First-principles data

rVV10 run on C4H16Cl6N2Pt (space group #71), -1.6% [100] uniaxial strain (remark: doubtful) finished: me* = 1.45 m₀
r²SCAN run on K2PdHg2Cl8 (space group #12), biaxially strained by +3% in the (100) plane, cell otherwise fixed (remark: doubtful) finished: me* = 1.78 m₀
rVV10 run on C14H8O2 (space group P21/c) finished: me* = 2.79 m₀
N12 run on BaAl2PbO6 (space group #148) finished: me* = 0.56 m₀
rev-vdW-DF2 run on O1-nickel(IV) oxide (space group #164), [11-20]–[1-100] shear strain: +1.12% (remark: doubtful) finished: me* = 0.75 m₀
HSE06 run on Sr2LaTaO6 (space group #12) finished: me* = 0.71 m₀
GGA-PBEsol run on Ag4SiGeS6 (space group #1) finished: me* = 0.15 m₀
LDA run on BeTe (beryllium telluride) (space group #216) finished: me* = 0.35 m₀
WC run on Ba3Sc2Bi4 (space group #12), +1.5% isotropic strain within the (100) plane finished: me* = 1.04 m₀
LDA run on C10H8N2Te2 (space group #14) finished: me* = 1.76 m₀
r²SCAN run on corundum-type Mg4Ta2O9, external pressure of 12 GPa finished: me* = 1.23 m₀
rev-vdW-DF2 run on SnGeSSe (space group #6), [100]–[001] shear strain: +2.25% finished: me* = 0.25 m₀
PBEsol+D3 run on Sr4SeTe3 (space group #65), -1.2% [100] uniaxial strain (remark: doubtful) finished: me* = 0.35 m₀
r²SCAN run on RaAg2SiS4 (space group #23) finished: me* = 0.28 m₀
GLLB-SC run on α-quartz GeO2 (space group P3121), +1.5% uniaxial strain along [1-100], other dimensions held finished: me* = 0.47 m₀
LDA run on ZrTiO4 (zirconium titanate) (space group #47), +1.2% [010] uniaxial strain finished: me* = 0.89 m₀
r²SCAN run on SnSe (space group I4/m), +1.6% biaxial strain in the (001) plane finished: me* = 0.52 m₀
HSE06 run on Pb2ZrSnO6 (space group Pmm2), +2% biaxial strain in the (001) plane finished: me* = 0.36 m₀
vdW-DF-C09 run on Ba3Lu2Se6 (space group I4/mmm) finished: me* = 0.78 m₀
GGA-PBEsol run on MgTiS3 (space group #15), cell parameters taken from MgSiS3 finished: me* = 1.97 m₀
GLLB-SC run on Mg2Zn4Se5Te (space group #8) finished: me* = 0.15 m₀
LAK run on SrZrN2 (space group I-42d), at 6 GPa finished: me* = 0.74 m₀
GGA-PBEsol run on Sr3AsClBr2 (space group #123), +1% isotropic strain within the (001) plane finished: me* = 0.38 m₀
HSE06 run on MgCu2SiSSe3 (space group #8), +1.6% isotropic strain within the (001) plane finished: me* = 0.19 m₀
rev-vdW-DF2 run on HfZrPdS6 (space group #1), +1% isotropic strain within the (010) plane finished: me* = 0.40 m₀
mBEEF run on sphalerite-type cadmium(II) selenide, +2.4% isotropic strain within the (110) plane finished: me* = 0.11 m₀; vs experiment: CdSe (F-43m): electron mass = 0.119 m_e (film, doped, 10.5 nm, 4.2 K, cyclotron resonance)
r²SCAN run on Hg3Be2S5 (space group R3m), -3% uniaxial strain along [0001] finished: me* = 0.13 m₀
HSE06 run on CsCu2P (space group #141), external pressure of 1 GPa finished: me* = 0.41 m₀
HISS run on Ba2MnP2O8 (space group #12), biaxially strained by +1.6% in the (001) plane, cell otherwise fixed finished: me* = 0.82 m₀
HSE06 run on wurtzite CdTe (space group P63mc), +3.6% shear strain between [11-20] and [1-100] finished: me* = 0.10 m₀; vs experiment: unstrained CdTe (zincblende, F-43m): electron mass = 0.1 m_e (300 K)
r²SCAN run on SrPb4Se4S (space group #71), -1% isotropic strain within the (100) plane finished: me* = 0.31 m₀
GGA-PBEsol run on Ga2Al2PAs3 (space group P3m1), +2% uniaxial strain along [0001], other dimensions held finished: me* = 0.07 m₀